Calculated properties

[PBEsol with the coupling to phonons] Hf2PdH2 [I4/mmm]: Sommerfeld coefficient γ = 14.51 mJ/(mol K²)
[r2SCAN+D4] nitronium nitrate (N2O5) [P63/mmc]: density = 2.21 g/cm³, energy above competing phases = 37 meV/atom; vs experiment: density 2 g/cm³ (hexagonal, 291 K)
[r2SCAN+rVV10] LiIO3 [P63]: computed band gap = 4.14 eV; vs experiment: band gap 4.0 eV (298 K)
[DFT (r2SCAN)] AuLiSn [P63/mmc]: logarithmic mean energy of the phonons that couple in r2SCAN = 6.3 meV, London penetration depth without defects in r2SCAN = 39 nm, coherence length without defects in r2SCAN = 595 nm, spread of the superconducting gap over the Fermi surface in r2SCAN = 75 %, product of λ and the phonons' mean square energy in r2SCAN = 84 meV²
[r2SCAN+U] CaFeO3 [R-3c]: volume = 10.7 Å³ per atom
[DFT (PBEsol)] AgCdY [P-62m]: bulk modulus = 78 GPa
[DFT (r2SCAN)] F6HfRb2 [Fm-3m]: computed least direct gap = 8.12 eV
[DFT (PBEsol)] B4LuTh [P6/mmm]: formation energy = -0.62 eV per atom
[DFT (r2SCAN)] AgTaO3 [R-3c]: largest coupling of a longitudinal thickness vibration = 10.0 %, largest longitudinal piezoelectric strain coefficient = 45.5 pC/N, largest longitudinal piezoelectric stress coefficient = 11.22 C/m², largest transverse coefficient e31,f of a clamped film = 5.37 C/m², largest longitudinal piezoelectric voltage coefficient = 11.5 mV m/N, largest harvesting figure e31,f²/ε = 8.4 GPa
[DFT (r2SCAN)] H6LiRhSr2 [Fm-3m]: density = 4.29 g/cm³, cohesive energy = 3.04 eV/atom, states at Fermi level = 0.13 per eV per atom
[Boltzmann transport at a constant relaxation time (r2SCAN's bands fitted to HSE06's, with spin-orbit coupling)] Li4P2Sr [R-3m], temperature: 600, bands: hse06, doping: 20: Seebeck coefficient with 10²⁰ electrons per cm³ at 600 K from the bands alone = -225 μV/K, conductivity mass with 10²⁰ electrons per cm³ at 600 K = 0.47 mₑ, complexity factor with 10²⁰ electrons per cm³ at 600 K = 4.5, peak power factor with electrons at 600 K for 10 fs = 36.4 μW/(cm K²), peak power factor with electrons at 600 K for 10 fs along the best axis = 49.9 μW/(cm K²), ratio of the best axis's peak power factor with electrons at 600 K to the worst axis's at that doping = 1.7
[r2SCAN+rVV10] Cl4GaNa [I-42m]: magnetic moment = 0.00 μB per atom
[DFT (r2SCAN)] O4Tl3V [Imm2]: density-of-states mass of the electrons = 3.18 mₑ, electron mass in the lightest direction = 0.64 mₑ, electron mass in the heaviest direction = 6.53 mₑ, electrons' distance to the next band at their edge = 0.76 eV, density-of-states mass of the holes = 1.70 mₑ, hole mass in the lightest direction = 0.61 mₑ
[DD-r2SCANH with spin-orbit coupling] α-BrNTi: computed band gap = 1.66 eV
[DFT (r2SCAN)] Na2ZrHg3 [P4/mmm]: density = 8.78 g/cm³, energy above competing phases = 65 meV/atom, cohesive energy = 1.73 eV/atom, states at Fermi level = 0.47 per eV per atom
[DFT (r2SCAN)] Br4Hg2O5Sb4 [P21/c]: magnetic moment = 0.00 μB per atom
[PBEsol, from the optical spectrum] CaGa2Pd2 [I4/mmm], wavelength: 633, thickness: 10: plasma energy of the free electrons = 6.17 eV
[DFT (r2SCAN)] Os3SiTi2 [P-3m1]: density = 13.84 g/cm³, energy above competing phases = -2 meV/atom, cohesive energy = 7.14 eV/atom
[DFT (PBE)] Al6Ga4Sn [I4/mmm]: density = 4.56 g/cm³, energy above competing phases = 40 meV/atom, cohesive energy = 3.08 eV/atom, states at Fermi level = 0.43 per eV per atom
[DFT (r2SCAN)] AsBa2O6Y [Fm-3m]: electronic permittivity = 4.14, lowest optical vibration at Γ = 122 cm⁻¹, highest vibration at Γ, with the longitudinal shift = 740 cm⁻¹
[DFT (r2SCAN)] double perovskite Ca2NbO6Sc: electronic permittivity = 4.54, lowest optical vibration at Γ = 109 cm⁻¹, highest vibration at Γ, with the longitudinal shift = 793 cm⁻¹, mean frequency of the polar vibrations = 188 cm⁻¹
[DFT (PBE)] PdHgCd2 [I4/mmm]: formation energy = -0.16 eV per atom
[DFT (r2SCAN)] NaLi2Ge [Fm-3m]: formation energy = -0.23 eV per atom
[hybrid DFT (HSE06)] CsRbPd2Te4 [C2221]: computed least direct gap = 1.21 eV
[DFT (r2SCAN)] Ga2AsSeBr [Cmc21]: hole mass in the heaviest direction = 19.34 mₑ, holes' distance to the next band at their edge = 0.28 eV, electrons' least distance to the next band, among the states near their edge = 0.17 eV, holes' least distance to the next band, among the states near their edge = 0.11 eV, mean electron mass within the layers in r2SCAN = 0.21 mₑ
[r2SCAN+D4] Br3NbSe [P63/m]: computed Kane energy of the transition across the least direct gap = 1.11 eV
[G0W0@r2SCAN] AsNaSn [P63mc]: least direct gap by G0W0 from r2SCAN = 1.24 eV, excess of the least direct gap over the band gap by G0W0 from r2SCAN = 0.24 eV; vs experiment: smallest direct gap 0.76 eV (powder, diffuse reflectance)
[hybrid DFT (HSE06)] PbZnTe2 [P3m1]: computed least direct gap = 1.60 eV
[linear response in PBEsol] AlTiZn [Cmmm]: electron-phonon coupling λ = 0.22
[DFT (r2SCAN)] H3IrLa [Cmcm], non-spin-polarized: volume = 11.7 Å³ per atom
[Boltzmann equation in r2SCAN+rVV10] Ba2BrP7 [P21/m]: mean lattice thermal conductivity at 300 K by the Boltzmann equation in r2SCAN = 1.18 W/(m K)
[rev-vdW-DF2] HNbS2 [P63/mmc]: density = 4.35 g/cm³, energy above competing phases = -20 meV/atom